r²SCAN gives HfTi4Bi4 [I4/m] a resistivity × mean free path (ρλ) of 32.5 10⁻¹⁶ Ω m², a minimum ρλ over the transport axes of 15.7 10⁻¹⁶ Ω m², a resistivity × electron MFP, worst axis of 69.9 10⁻¹⁶ Ω m² and a charge-current spin polarization P_j (majority spin positive) of -29 %.
r²SCAN gives a (010)-oriented surface of Hf2Zr2C3 [C2/c] an E_vac − E_F of 3.08 eV.
r²SCAN predicts that Ni3Cu5 [R-3m] has a width of the photon-energy range with indefinite permittivity of 0.00 eV, a chroma C* of 4, a lightness in CIE L*a*b* colour space of 86, a CIE a* of 1, a b* (yellowness/blueness) of 4 and a smallest principal plasma frequency ħω_p of 6.40 eV.
r2SCAN, harmonic predicts that LiMnHfSe4 [Imma] has a lowest zone-centre optical mode frequency calculated with r2SCAN (negative if imaginary) of 47 cm-1, a r2SCAN maximum zone-center phonon frequency without the nonanalytic correction of 352 cm-1, a lowest cell-doubling phonon frequency (r2SCAN, negative if imaginary) of 24 cm-1, a largest-magnitude imaginary frequency in the r2SCAN phonon spectrum (shown as negative, 0 if none) of 0 cm-1, a max. phonon freq. (r2SCAN) of 352 cm-1 and a first moment of the normalized r2SCAN phonon density of states of 162 cm-1.
strained cells' stresses (r2SCAN) gives HgBeSe2 [I-42d] a longitudinal modulus used as AMSET input of 103 GPa.
r2SCAN+rVV10 predicts that Gd2SnI2 [P-3m1] has a maximum local moment m_max of 7.10 Bohr magnetons, a magnetization of 0.00 T and an energy of the lowest non-ferromagnetic order relative to the ferromagnetic state of -16 meV per magnetic atom.
HSE06 gives Rb2Hg3Sn2S8 [P21/c] a computed smallest valence-to-conduction band separation at the same k-point of 2.74 eV.
r2SCAN+rVV10 gives InSiSe3 [P-31m] a formation energy from the elements of -0.61 eV per atom.
HSE06 gives Ca3MgSe4 [P4/mmm] a computed band gap of 2.95 eV.
r²SCAN predicts that Zr2FeNi6 [C2/m] has a formation energy from the elements of -0.35 eV per atom.
HSE06 gives Lu2O2S [P-3m1] a computed smallest valence-to-conduction band separation at the same k-point of 4.24 eV. In experiments on it, the band gap is 4.48 eV (powder, diffuse reflectance).
a calculation of effective masses (r2SCAN on HSE06's structure, without spin-orbit coupling) predicts that GaAlBr4 [Pnna] has an energy separation between the CBM and the opposite-spin conduction band edge of 0.00 eV, a splitting between the lowest and next conduction bands at the conduction band minimum of 0.04 eV, a minimum VB1–VB2 splitting over states near the VBM of 0.00 eV, a lowest hole effective mass in any crystal direction of 6.64 m_0, a hole effective mass in the heaviest direction of 13.21 m_0 and a depth of the highest opposite-spin valence state below the valence band maximum of 0.00 eV.
r²SCAN predicts that a (221)-oriented surface of OsIr3 [Pm-3m] has an E_vac − E_F of 5.12 eV.
r²SCAN gives chalcopyrite ZnSiAs2 a ρ of 4.71 g cm⁻³, an E_hull (compound itself excluded from the hull) of -106 meV per atom and an E_coh of 3.25 eV per atom. In the lab, it shows a density of 4.7 g/cm³ (chalcopyrite).
r2SCANh gives Ruddlesden–Popper Ba3Sn2O7 a total magnetic moment per atom of 0.00 μB/atom.
the Boltzmann equation for a metal (on r2SCAN's electron-phonon coupling, with PBEsol's spin-orbit correction) gives Ta2W5 [R-3m] an electron mean free path λ at 300 K (r2SCAN, with any SOC correction) of 26.1 nm, a ρ_ph(300 K) of 4.99 μΩ cm, a ρ(300 K) for 8 nm × 8 nm wire (r2SCAN, SOC-corrected where applicable) of 17.7 μΩ cm, a Drude relaxation time at 300 K (r2SCAN, with any spin-orbit correction) of 28.9 fs, a ratio of worst-direction to best-direction resistivity in r2SCAN, after any SOC correction of 1.22 and a lowest principal value of ρ_e-ph at 300 K from r2SCAN with any correction for spin-orbit interaction of 4.69 μΩ cm.
r²SCAN predicts that Na3TlO2 [Pnma] has an average volume per atom of 17.0 Å³ per atom. Measurements on Na3TlO2 (Pnma) find a volume of 17.18 Å³/atom (diffraction).
Boltzmann equation in PET-OMat, on a structure that the potential relaxed and DFT didn't predicts that Ac2O3 [P-3m1] (temperature: 300) has a mean LTC at 300 K (phonon Boltzmann equation, machine-learned force field) of 2.67 W m-1 K-1, a lattice thermal conductivity along the most conductive direction at 300 K from the Boltzmann transport equation with a machine-learned potential of 2.86 W m-1 K-1, a phonon thermal conductivity κ_ph in the direction where it is lowest, from the Boltzmann equation with an ML potential at 300 K of 2.29 W m-1 K-1, a MLIP-based Boltzmann-transport lattice thermal conductivity anisotropy (highest/lowest direction) at 300 K of 1.25, a MLIP-BTE average κ_lat at 300 K with no isotope scattering of 2.68 W m-1 K-1 and an average phonon linewidth-to-frequency ratio at 300 K from the Boltzmann transport equation with a machine-learned interatomic potential of 4.79 %.
r²SCAN gives ScAlO3 [P63cm] a lattice thermal conductivity along the a axis at 300 K from the Boltzmann transport equation with r2SCAN of 17.23 W m-1 K-1, a κ_ph(300 K) parallel to b from the Peierls–Boltzmann equation at the r²SCAN level of 17.23 W m-1 K-1, a c-axis phonon thermal conductivity κ_ph at T = 300 K (Boltzmann transport equation, r²SCAN meta-GGA) of 18.02 W m-1 K-1, a phonon mean free path at 50% cumulative lattice thermal conductivity at 300 K (BTE, r2SCAN) of 65.8 nm, an isotropic average of the lattice thermal conductivity tensor at 300 K without isotopic disorder (phonon Boltzmann equation, r2SCAN meta-GGA) of 17.74 W m-1 K-1 and a fractional four-phonon contribution to the inverse lifetime of heat-carrying phonons at 300 K from Boltzmann transport theory at the r2SCAN level of 3.6 %.
revTPSS predicts that FeCo7 [Fm-3m] has a ρ of 9.21 g cm⁻³ and a DOS at the Fermi level of 0.88 per eV per atom.
r²SCAN gives a (11-2)-oriented surface of high-temperature LaBO3 a specific surface energy of 0.81 J m-2.
HSE06 gives Ag2(NO3)Cl [Pnma] a computed band gap of 3.14 eV.
r²SCAN gives a (100)-oriented surface of TiTa2Mo [F-43m] a specific surface energy of 2.55 J m-2.
r²SCAN predicts that Bi2MgMnO6 [P21/c] has a computed smallest valence-to-conduction band separation at the same k-point of 2.05 eV.
r2SCAN+rVV10 gives LiTmSiO4 [Pnma] an average volume per atom of 11.5 Å³ per atom.
r²SCAN gives BeGeAs2 [I-42d] a r2SCAN-calculated ε_inf of 11.14.
r2SCAN+rVV10 predicts that K2Ni3Se4 [Fddd] has an average volume per atom of 22.5 Å³ per atom.
r2SCAN+rVV10 predicts that Ba2Bi [I4/mmm] has a bulk modulus K of 25 GPa.
r2SCAN+rVV10 predicts that CsTl4Sb2 [Cmmm] has a charge-current spin polarization P_j (majority spin positive) of 0.00 %, an rms Fermi velocity of 6.16 10⁵ m/s, a minimum plasma frequency over all directions of 2.50 eV, a resistivity × mean free path (ρλ) of 38.6 10⁻¹⁶ Ω m², a minimum ρλ over the transport axes of 33.5 10⁻¹⁶ Ω m² and a resistivity × electron MFP, worst axis of 50.7 10⁻¹⁶ Ω m².
Boltzmann transport at a constant relaxation time (r2SCAN's bands fitted to HSE06's, with spin-orbit coupling) gives chalcopyrite MgGeP2 (temperature: 600, bands: hse06, doping: 19) a S (p = 10¹⁹ cm⁻³, T = 600 K, constant τ) of 396 uV/K, a conductivity mass of holes (p = 10¹⁹ cm⁻³, T = 600 K) of 0.62 m_0, a complexity factor at 600 K under 10¹⁹ cm⁻³ hole doping of 2.3, a p-type power factor maximised over carrier concentration at 600 K for a 10 fs scattering time of 38.9 μW/(cm K²), a (S²σ)_max for hole doping along the highest-PF axis (CRTA, τ = 10 fs, T = 600 K) of 42.6 μW/(cm K²) and a peak σS² along the most favourable axis relative to σS² along the least favourable axis at equal p-type doping (600 K) of 1.2.
r²SCAN gives a (10-1)-oriented surface of Ba2FeO4 [P21/c] (remark: perhaps lowered by a distortion) a specific surface energy of 0.71 J m-2.
r²SCAN predicts that La3CS2 [C2/m] has a formation energy from the elements of -1.73 eV per atom.